With r2SCAN, we obtain for AgRhTe₄ [P2/m] a magnetic moment of 0.00 μ_B/atom.
With r2SCAN, we obtain for olivine-type Cd₂GeO₄ [Pnma] a magnetic moment of 0.00 μ_B/atom.
With r2SCAN, we obtain for a VW(112) slab [Cmmm] a surface energy γ of 3.40 J m-2.
Calculations on Zr₃O [R3̄c] with r2SCAN+rVV10 yield a cell volume per atom of 17.8 Å^3/atom. In experiments on Zr3O (R-3c), the volume is 17.83 Å³/atom (diffraction).
With RPBE, we obtain for a TiMoB₂(001) slab [Amm2] an O adsorption energy (RPBE) of -1.867 eV.
Calculations on Sr2CaF6 [P-3m1] with a hybrid's calculation of manganese's light (HSE06 ΔSCF on r2SCAN+U's structure, scaled to measurement) yield a luminescence energy of divalent manganese of 2.384 eV.
With r2SCAN, we obtain for Zr₂PSe₂ [R3̄m] a magnetic moment of 0.00 μ_B/atom.
With HSE06, we obtain for Zn7FeTa8O28 [P1] a theoretical energy band gap of 2.69 eV.
With r2SCAN, we obtain for AgInS₂ [Pna2₁] (gap: HSE06, wavelength: 589, thickness: 500) a theoretical Kane energy at the minimum direct band gap of 1.84 eV.
Calculations on a Pr₃NbO₄I₆(101̄0) slab [P6₃/m] with r2SCAN+rVV10 (remark: 4f levels left out) yield an electron affinity (semilocal DFT) of 4.99 eV and a semilocal IP of 6.41 eV.
With r2SCAN, we obtain for the (10-12) surface of MgPtCd [P63/mmc] a surface energy γ of 1.06 J m-2.
With r2SCAN, we obtain for LaIr₂O₆ [P3̄1m] a magnetic moment of 0.00 μ_B/atom.
Calculations on zinc-blende GeSi with r2SCAN yield a magnetic moment of 0.00 μ_B/atom.
Calculations on NaInO2 [R-3m] with derived from HSE06, and from the study of self-trapping (r2SCAN, with the carrier's self-interaction removed), with any spin-orbit correction yield a theoretical separation of the self-trapped hole level from the CBM (any SOC correction included in the gap) of 2.33 eV.
With r2SCAN, we obtain for GdNiGe [Pnma] a mass density of 8.87 g/cm³, a formation energy with respect to competing phases of -24 meV atom⁻¹, a cohesive energy (E_coh) of 4.95 eV atom⁻¹ and a density of states at the Fermi level of 0.64 per eV per atom.
With a hybrid's calculation of manganese's light (HSE06 ΔSCF on r2SCAN+U's structure, scaled to measurement), we obtain for double perovskite Ba₂MgTeO₆ a luminescence energy of divalent manganese of 2.245 eV.
Calculations on La4Al2O9 [P21/c] with r2SCAN yield a STH level depth of 1.73 eV and a self-trapping energy of the hole polaron of 0.703 eV.
Calculations on AgHg₂GaSe₄ [I4̄2m] with HSE06 yield a hole Fermi surface complexity factor (HSE06) of 1.0, a HSE06 hole effective mass along the lightest direction of 0.69 m_e, a HSE06 hole effective mass along the heaviest direction of 0.90 m_e, a HSE06 minimum direct VB1–VB2 splitting near the VBM of 0.05 eV, an assured hole Fermi surface complexity factor (HSE06) of 1.0 and an assured hole density-of-states effective mass (HSE06) of 0.82 m_e.
Calculations on Ag₃AsSe₄ [Pmn2₁] with HSE06 yield a theoretical min. direct gap of 0.96 eV and a theoretical Eg (with SOC) of 0.92 eV.
Calculations on a Sr₆Cd₅(001) slab [I4/mmm] with r2SCAN (remark: on (001), next to Sr) yield an activation barrier Ea for dissociative adsorption of NH₃(g) calculated with the r2SCAN functional of 0.38 eV, a dissociation barrier of adsorbed NH₃ (r2SCAN) of 1.00 eV and a r2SCAN transition-state energy for NH₃ dissociation of 0.377 eV.
Calculations on Sc₂CSb [P6₃/mmc] with r2SCAN yield a cell volume per atom of 18.0 Å^3/atom.
With r2SCAN, we obtain for Mg₂NbN₃ [P2₁/c] a mass density of 4.83 g/cm³, a formation energy with respect to competing phases of 11 meV atom⁻¹ and a cohesive energy (E_coh) of 5.27 eV atom⁻¹.
With HSE06, we obtain for Sr₃In₂UO₉ [P2₁/c] a theoretical min. direct gap of 3.31 eV and a theoretical Eg (with SOC) of 3.20 eV.
Calculations on a Hf₄BN₂(101̄4) slab [R3̄m] with PBEsol yield a surface energy γ of 2.29 J m-2.
Calculations on a Heᵢ center in Y₃As₂Te [P3̄m1] with r2SCAN yield a binding energy for single-He insertion of -1.65 eV, a partial atomic volume of a single added He atom of 8.2 Å3 and a M_tot(host cell + one He atom) − M_tot(host cell) of 0.00 Bohr magnetons.
Calculations on Bi₄GeSe₇ [P3̄m1] with HSE06+D3 yield a magnetic moment of 0.00 μ_B/atom.
Calculations on Pd₆Al₅ [Immm] with revTPSS yield a formation energy from the elements of -0.78 eV atom⁻¹.
Calculations on LaTmCu₂W₄O₁₆ [P1] with HSE06 (remark: 4f levels left out) yield a theoretical energy band gap of 2.73 eV.
Calculations on a NbW₈(011̄2) slab [R3̄] with r2SCAN yield a surface energy γ of 3.81 J m-2.
Calculations on a Ta₃Ga₂N(111) slab [P4₁32] (slab: large) with RPBE yield a RPBE adsorption energy of OH of -1.746 eV.
With r2SCAN, we obtain for YAu₂ [I4/mmm] an elongation ratio of the Wulff shape of 1.22, a Wulff shape flatness of 1, an area fraction of the dominant facet family in the Wulff shape of 34 %, an area-averaged γ of the equilibrium crystal shape (ECS) of 1.16 J m-2, a formation energy at a particle size of 5 nm of -0.723 eV atom⁻¹ and a sphericity Ψ of the equilibrium particle shape of 0.93.
With r2SCAN, we obtain for the (010) surface of SrTh3As4 [Pmmm] (remark: on the ThAs side of (010), with the saddle 0.73 eV below the gas) an activation barrier Ea for dissociative adsorption of CO₂(g) calculated with the r2SCAN functional of 0.00 eV.